Experimentally, bulk W0.5Mo0.5S2 (alloy, P63/mmc) has a smallest direct gap of 1.92 eV (80 K, reflectance).
Task: estimate the HSE06@PBE result for a 2D sheet of ordered W0.5Mo0.5S2 (Pm, #6) (thickness 1 layer).
Answer: theoretical minimum direct band gap 2.355 eV

Q: What does r²SCAN give for the C_N defect (site 1 of 7) in Y2Sc2In3N7 (Imm2, #44) (14.3% C doping) (remark: doubtful: the moment doesn't fit the electron count, so bands are partly filled on this k-mesh)?
A: The total spin magnetic moment of the cell is 0.733 Bohr magnetons and the largest single-site spin moment (m_max) is 0.374 Bohr magnetons.

Task: estimate the PET-OMat-S (machine-learned potential) result for the (100) surface of TaNbN2 (Imm2) (8.8 Å film).
Answer: surface formation energy 2.69 J/m^2

As measured, undoped ZnS (4H, P63mc) has a band gap of 3.85 eV.
Task: estimate the r2SCAN+rVV10 result for In substituting for Zn (site 1 of 2) in 4H-ZnS (P63mc) (1 in 16) (remark: doubtful: the moment doesn't fit the electron count, so bands are partly filled on this k-mesh).
Answer: theoretical largest energy gap near the Fermi level 1.920 eV and theoretical energy separation between the highest filled and lowest empty states 0.000 eV

Q: What does WC give for the (11-20) surface of NaBiS2 (R-3m) (4.0 Å film) (remark: doubtful: it includes the strain energy of another functional's geometry)?
A: The surface formation energy is 0.31 J/m^2.

Q: What does HSE give for the Mg_Si^× defect in β-magnesium silicide (calculated in a cell of 24 atoms)?
A: The theoretical energy separation between the highest filled and lowest empty states is 0.000 eV, the total spin magnetic moment of the cell is 0.000 Bohr magnetons and the largest single-site spin moment (m_max) is 0.000 Bohr magnetons.

In experiments on WTe2 (1T', 6-layer polytype), the band gap is 0.06 eV (quantum spin Hall monolayer on bilayer graphene/6H-SiC, ARPES).
Q: What does HSE06@PBE give for 2H-tungsten ditelluride (P63/mmc, #194) (biaxially strained by -1.5% in the (0001) plane)?
A: The theoretical largest energy gap near the Fermi level is 1.022 eV and the theoretical energy separation between the highest filled and lowest empty states is 1.022 eV.

Q: What does r²SCAN give for a (110)-oriented B2 W0.5Mo0.5 surface (Pm-3m, #221) (film 17.8 angstroms in thickness)?
A: The average nearest-neighbor distance ⟨d_NN⟩ is 2.700 Å, the distance between the top and bottom atomic planes of the slab is 15.54 Å and the closest atom–atom distance is 2.646 Å.

Q: What does r²SCAN give for a (010)-oriented FeB-type titanium monosilicide surface (film 9.1 angstroms in thickness)?
A: The Fermi-level density of states is 0.382 states/eV per atom.

Task: estimate the GGA-PBEsol result for a (110)-oriented β-zinc pyrovanadate surface (film 15.1 angstroms in thickness).
Answer: ionization potential (IP) 7.42 eV

Q: What does PET-OMat-S (machine-learned potential) give for Nb2Cr2CN (P4mm, #99)?
A: The ΔE_f is -0.49 eV/atom.

Task: estimate the GGA-PBEsol result for the (001) surface of LaNbO4 (I41/a) (5.8 Å film).
Answer: surface formation energy 0.70 J/m^2

Q: What does r²SCAN give for N substituting for C (site 1 of 2) in Zr5Al2C3 (R-3m) (1 in 9)?
A: The substitutional energy is -1.96 eV.

Task: estimate the HSE06@PBE result for a 2D sheet of PbBr2 (lead(II) bromide) (Pnma, #62) (2-layer stack).
Answer: theoretical band-gap energy 3.48 eV

Task: estimate the r²SCAN result for the (001) surface of SrSi2 (P4332) (8.1 Å film) (remark: doubtful).
Answer: WF 3.52 eV

Task: estimate the GGA-PBEsol result for the H_i^× defect in NaCl-type tin antimonide (calculated in a cell of 32 atoms).
Answer: density of electronic states g(E) within roughly 0.4 eV on either side of the Fermi level 0.452 states/eV per atom